Computed values

[DFT-r2SCAN] Ga₃SiAs₃ (space group R3, No. 146), spin-unpolarized: average volume per atom = 22.4 Å³/atom
[r2SCAN+rVV10] LiBeP (space group F-43m, No. 216): average volume per atom = 12.8 Å³/atom; vs measured: LiBeP (P4/nmm): volume 13.15 Å³/atom (diffraction)
[DFT-r2SCAN] Ag2CdSiTeS3 (space group Cm): average volume per atom = 24.2 Å³/atom
[r2SCAN+rVV10] Sr₂WO₄(O₂) (space group P2₁/c, No. 14): average volume per atom = 15.8 Å³/atom
[r2SCAN+rVV10] TiSeI (space group P2₁/c, No. 14): average volume per atom = 27.5 Å³/atom
[DFT-r2SCAN] Na₇Ca₂Pd (space group P4/mmm, No. 123): average volume per atom = 34.4 Å³/atom
[r2SCAN+rVV10] CaAl2Si2-type BaCd₂As₂: average volume per atom = 27.2 Å³/atom
[DFT-r2SCAN] titanium(III) oxyfluoride (space group Pmn2₁, No. 31): average volume per atom = 11.6 Å³/atom
[r2SCAN+rVV10] U8VMo2Tc (space group Imm2): average volume per atom = 17.4 Å³/atom
[r2SCAN+rVV10] Ga₂Se₅ (space group I4/m, No. 87): average volume per atom = 24.3 Å³/atom
[r2SCAN+rVV10] BiSb₂Te (space group R3m, No. 160): average volume per atom = 31.1 Å³/atom
[DFT-r2SCAN] Nb₃C₄ (space group Pm-3m, No. 221): average volume per atom = 12.3 Å³/atom
[DFT-r2SCAN] scheelite-type barium molybdate(VI): average volume per atom = 16.8 Å³/atom; vs measured: volume 16.67 Å³/atom (298 K, diffraction)
[DFT-r2SCAN] YNiB₂ (space group Pnma, No. 62): average volume per atom = 11.7 Å³/atom
[HSEsol] MnCrVO₆ (space group P-42₁m, No. 113): average volume per atom = 9.2 Å³/atom
[DFT-HSE06] BaGe₂As₂ (space group P4₂mc, No. 105): average volume per atom = 26.8 Å³/atom; vs measured: volume 26.26 Å³/atom (diffraction)
[DFT-r2SCAN] Be₃Sn₂P₄Se (space group P222, No. 16): average volume per atom = 19.4 Å³/atom
[DFT-PBEsol] Ba16NiZn2Si29 (space group Pmm2): average volume per atom = 24.3 Å³/atom
[DFT-HSE06] IGZO (space group Imma, No. 74): average volume per atom = 11.5 Å³/atom
[DFT-r2SCAN] Sr₇CaTa₆V₂O₂₄ (space group R32, No. 155): average volume per atom = 12.8 Å³/atom
[r2SCAN+rVV10] Cd3In4Al (space group I4/mmm): average volume per atom = 22.9 Å³/atom
[DFT-r2SCAN] Pt3HfO8 (space group P2/m): average volume per atom = 12.2 Å³/atom
[DFT-PBEsol] Pt2CuAl4 (space group R-3m): average volume per atom = 15.1 Å³/atom
[r2SCAN+rVV10] Zr₂Nb₂C₃Cl₂ (space group P-3m1, No. 164): average volume per atom = 14.8 Å³/atom
[DFT-HSE06] HgW₂Re₄Se₈ (space group P-1, No. 2): average volume per atom = 21.5 Å³/atom
[DFT-HSE06] LiMg₃Be₇BN₈ (space group P3m1, No. 156): average volume per atom = 7.3 Å³/atom
[DFT-r2SCAN] TlPbIn₆O₁₂ (space group R-3, No. 148): average volume per atom = 13.8 Å³/atom
[HSE06+D3] caesium sulphide (space group Fm-3m, No. 225): average volume per atom = 42.1 Å³/atom; vs measured: Cs2S (Pnma): volume 39.93 Å³/atom (diffraction)
[HSE06+D3] CdGe₂O₂N₂ (space group R-3m, No. 166): average volume per atom = 11.7 Å³/atom
[DFT-r2SCAN] La₃B₁₅H₂ (space group I4/mmm, No. 139): average volume per atom = 10.2 Å³/atom
[r2SCAN+rVV10] Sn₃As₄ (space group I-42m, No. 121): average volume per atom = 27.5 Å³/atom
[r2SCAN+rVV10] tin(II) sulfide (space group P2₁3, No. 198): average volume per atom = 27.1 Å³/atom; vs measured: SnS (Pnma): volume 24.19 Å³/atom (diffraction)